Calculated properties

Calculations on monoclinic Ba₄Cu₂PSb₃ in Cm, #8 with GGA-PBEsol yield a DOS within ~0.2 eV of E_F of 0.510 states/eV per atom.

Calculations on cubic AlCo₂Si in Fm3̄m, #225 ((110)-plane biaxial strain: +1.6%) with vdW-DF2 yield an atomic volume of 12 Å³/atom.

Calculations on Sn2CrMoS8 in P3m1 with r²SCAN (remark: not the ground state; doubtful: it includes the strain energy of another functional's geometry) yield an E_form of -0.4 eV atom⁻¹.

Calculations on orthorhombic MoN₄Zr₃ in Pmm2, #25 with rVV10 yield a DOS within ~0.2 eV of E_F of 0.443 states/eV per atom.

Calculations on Mg2YIr2 in I4/mmm with HSE yield a theoretical energy band gap of 0.0 eV.

With HSE, we obtain for BaHN in I4mm an E_form of -0.7 eV atom⁻¹. In experiments on BaHN (Fm-3m), the formation enthalpy is -53.8 kcal/mol (298 K).

With PBEsol on HSE06 bands+SOC, we obtain for cubic GePtZr in F4̄3m, #216 ((001)-plane biaxial strain: -4.5%) an isotropic average of the electron mobility at T = 300 K of 51.33 cm²/Vs, an average electron mobility μ_e parallel to the strain plane at 300 K of 52.34 cm²/Vs, an electron mobility perpendicular to the strained plane at 300 K of 49.32 cm²/Vs, a hole mobility μ_h at 300 K (averaged over directions) of 493.7 cm²/Vs, a hole mobility at 300 K averaged over directions in the strained plane of 537.7 cm²/Vs and a hole mobility μ_⊥ at 300 K (perpendicular to the strain plane) of 405.8 cm²/Vs.

With GGA-PBEsol, we obtain for tetragonal In₂PdZn₃Zr₂ in P4̄m2, #115 (remark: without LO-TO splitting) an ω_max(Γ) of 211 cm-1.

With SCAN, we obtain for hexagonal Mo₄Ni₃ in P6/mmm, #191 a DOS within ~0.2 eV of E_F of 1.104 states/eV per atom.

Calculations on orthorhombic Cd₅MgTe₆ in C222, #21 (+1.5% shear, axes [010] and [001]) with r²SCAN yield a total energy per atom referenced to zero strain of 0.483 meV per atom and a shear stress τ of 0.294 GPa.

With HSE, we obtain for TaMoVCrC2 in P4mm (+2% uniaxial strain along [110], other dimensions held) a lowest optical phonon frequency at Γ (imaginary shown as negative) of 145.6 cm-1.

With GGA-PBEsol, we obtain for cubic RuTiV₂ in F4̄3m, #216 an elastic constant C44 of 50.12 GPa, a direction-averaged Drude plasma frequency of 6.476 eV, a directionally averaged resistivity–mean free path product of 5.748 10⁻¹⁶ Ω m², a Poisson's ratio ν_H in the Hill approximation of 0.361, a longitudinal sound speed in the polycrystalline material of 6.261 km s⁻¹ and a shear sound speed (polycrystalline) of 2.921 km s⁻¹.

Calculations on triclinic Bi₄O₇ in P1̄, #2 with r²SCAN yield an atomic volume of 16 Å³/atom. Measurements on it find a volume of 15.47 Å³/atom (diffraction).

Calculations on trigonal Co₂NiSi₂ in P3m1, #156 (lattice fixed to that of NiCo₂Ge₂) with HSE03 yield a theoretical energy band gap of 0.0 eV.

Calculations on infinite-layer CuO₂Sr in P4/mmm, #123 ((001)-plane biaxial strain: -1.6%) with PET-OMAD-S (machine-learned potential) yield an atomic volume of 13 Å³/atom.

Calculations on monoclinic Ag₂CdSSnTe₃ in Cm, #8 (-3% [010] uniaxial strain, lateral dimensions fixed) with GGA-PBEsol yield a lowest optical phonon frequency at Γ (imaginary shown as negative) of 22.77 cm-1.

With HSE06+BSE, we obtain for triclinic BeBrI₃Zn in P1, #1 a binding energy E_bind of the lowest momentum-direct exciton of 1.096 eV, an energy of the first bright exciton of 3.657 eV and a n(589 nm) with excitonic effects of 2.092.

Calculations on rhombohedral Bi₂Se₂Te in R3m, #160 with r2SCAN+D3(BJ) yield a calculated density of 7.579 g/cm³, a nearest-neighbor distance averaged over all atoms of 2.972 Å, a lattice constant a of 4.222 Å, a unit-cell parameter c of 29.95 Å and a minimum pair distance r_min around Bi sites of 2.874 Å. Experimentally, Bi2Se2Te (skippenite, R-3m) has a density of 7.94 g/cm³ (calculated from X-ray cell).

With r2SCAN+D3(BJ), we obtain for rhombohedral PSi in R3m, #160 a theoretical smallest valence-to-conduction band gap at the same k-point of 2.210 eV. As measured, PSi (Cmc21) has a band gap of 1.71 eV.

Calculations on tetragonal Ga₃V in I4/mmm, #139 with GGA-PBEsol (remark: without LO-TO splitting) yield an ω_max(Γ) of 260 cm-1.

Calculations on rhombohedral AuO₂Y in R3̄m, #166 with HSEsol yield a theoretical smallest valence-to-conduction band gap at the same k-point of 3.575 eV.

With HSEsol, we obtain for tetragonal La₂ScY in P4/mmm, #123 a theoretical energy band gap of 0.0 eV.

With GGA-PBEsol, we obtain for tetragonal BeNaSb in P4/nmm, #129 a theoretical smallest valence-to-conduction band gap at the same k-point of 0.579 eV.

Calculations on η-AuSn₄ in Ccce, #68 (-1.5% axial strain in the [100] direction) with GGA-PBEsol yield a lowest optical phonon frequency at Γ (imaginary shown as negative) of 32.76 cm-1.

Calculations on α-quartz O₂Si in P3₂21, #154 (at a pressure of 3 GPa) with r²SCAN yield a K_0 of 54 GPa. As measured, O2Si (quartz, P3121) at ambient pressure has a bulk modulus of 36.6 GPa (isotropic polycrystalline average).

Calculations on monoclinic CdHgSe₂Te₄Zn₄ in C2, #5 with GGA-PBEsol yield a longitudinal sound speed in the polycrystalline material of 3.567 km s⁻¹, a shear sound speed (polycrystalline) of 1.829 km s⁻¹ and a Debye temperature from elastic constants of 200.9 K.

With r2SCAN+D3(BJ), we obtain for monoclinic H₂ILi in P2₁/m, #11 (remark: doubtful) a nearest-neighbor distance averaged over all atoms of 1.710 Å, a unit-cell parameter c of 9.023 Å and an average distance from the Li site to its 2 nearest neighbors of 2.500 Å.

Calculations on Li2RaGeSe4 in I-42m (+1.6% biaxial strain in the (001) plane) with B3PW91 yield a theoretical smallest valence-to-conduction band gap at the same k-point of 2.835 eV, a total energy per atom referenced to zero strain of 2.433 meV per atom and an average of the two in-plane principal stresses (tension taken as positive) of 0.944 GPa.

With GGA-PBEsol, we obtain for orthorhombic CsRbTe₂ in Pmc2₁, #26 ((001)-plane biaxial strain: +1%) a lowest optical phonon frequency at Γ (imaginary shown as negative) of 21.49 cm-1.

Calculations on rhombohedral BrHN₂Sr₄ in R3̄m, #166 with HSE yield a theoretical energy band gap of 2.9 eV.

Calculations on monoclinic Br₃Sn in C2/m, #12 with rVV10 yield a lowest optical phonon frequency at Γ (imaginary shown as negative) of 21.28 cm-1.

Calculations on tetragonal Mo₂NiTi₃ in P4/mmm, #123 with r²SCAN yield a lowest optical phonon frequency at Γ (imaginary shown as negative) of 73.57 cm-1.